r2SCAN predicts that Ni substituting for Ti in Ti3Al in P63/mmc (1 in 18) has a calculated occupied-unoccupied gap of 0.000 eV. HSE06 predicts that Na2ScSbSe2S2 in P2/m, monoclinic has a calculated electronic band gap of 1.82 eV. HSE12s predicts that IrCoRhAl4 in Amm2 has a N(E) within ~0.4 eV of EF of 0.309 states/eV per atom. LDA gives a mercury-on-gallium substitution (Hg_Ga) in LiGaI4 in I-4, tetragonal (1 of 5 replaced) a M_tot per cell of 0.991 Bohr magnetons and a largest on-site spin moment of 0.165 Bohr magnetons. PBEsol predicts that the (110) facet of Hf3Ni2Si4 in C2/m, monoclinic (10.7-Å-thick slab) has a calculated electronic band gap of 0.00 eV. HSE06 predicts that a film, in (110) orientation, of Fe5CoNi4 (~8 Å thick ({310} of the parent tetragonal lattice), outermost Fe replaced by Pd) (remark: doubtful: the cells may be in different spin or electronic states, so their differences needn't come from the stated change) has an E_vac − EF of 4.20 eV. HISS gives the (010) surface of SrWGaO5 in C2/c (9.1 Å film) an ionization potential of 6.40 eV. Measurements on SnO2 (Pbcn) find a band gap of 3.74 eV (film, optical transmission). HSE06 gives a lutetium-on-tin substitution (Lu_Sn) in alpha-PbO2-type SnO2 (25% Lu-doped) a calculated widest band gap in the vicinity of the Fermi level of 2.688 eV, a calculated occupied-unoccupied gap of 0.441 eV, a M_tot per cell of 1 Bohr magnetons and a largest on-site spin moment of 0.415 Bohr magnetons. HSE06 gives ErPdSb in F-43m a N(E) within ~0.4 eV of EF of 0.032 states/eV per atom, a spin polarisation near the Fermi level of 12.04 % and a largest on-site spin moment of 3.019 Bohr magnetons. PBEsol gives the (010) facet of InAl3Sb4 in Cm, monoclinic (8.9-Å-thick slab) a surface energy per unit area of 0.56 J/m². r2SCAN gives Mg substituting for Cu in L12 AuCu3 in Pm-3m (1 in 24) a substitutional energy of -0.59 eV. rev-vdW-DF2 gives N substituting for C in C in P6/mmm (1 in 36) (remark: doubtful) a substitutional energy of 0.82 eV. HISS gives the (11-20) facet of SrHfP2 in R3m, rhombohedral (9.6-Å-thick slab) a calculated electronic band gap of 0.46 eV. LDA gives a strontium-on-calcium substitution (Sr_Ca) in a sheet of CaHI (12.5% Sr-doped) an ionization potential of 6.62 eV. r2SCAN predicts that a copper-on-iron substitution (Cu_Fe) (next to 4 Fe and 8 Ni) in Fe3Ni5 in Cmmm, orthorhombic (1 of 12 replaced) has a substitutional energy of 0.29 eV. rev-vdW-DF2 gives the (11-20) facet of HfTiAsP in P-3m1, trigonal (9.0-Å-thick slab) an E_vac − EF of 4.24 eV.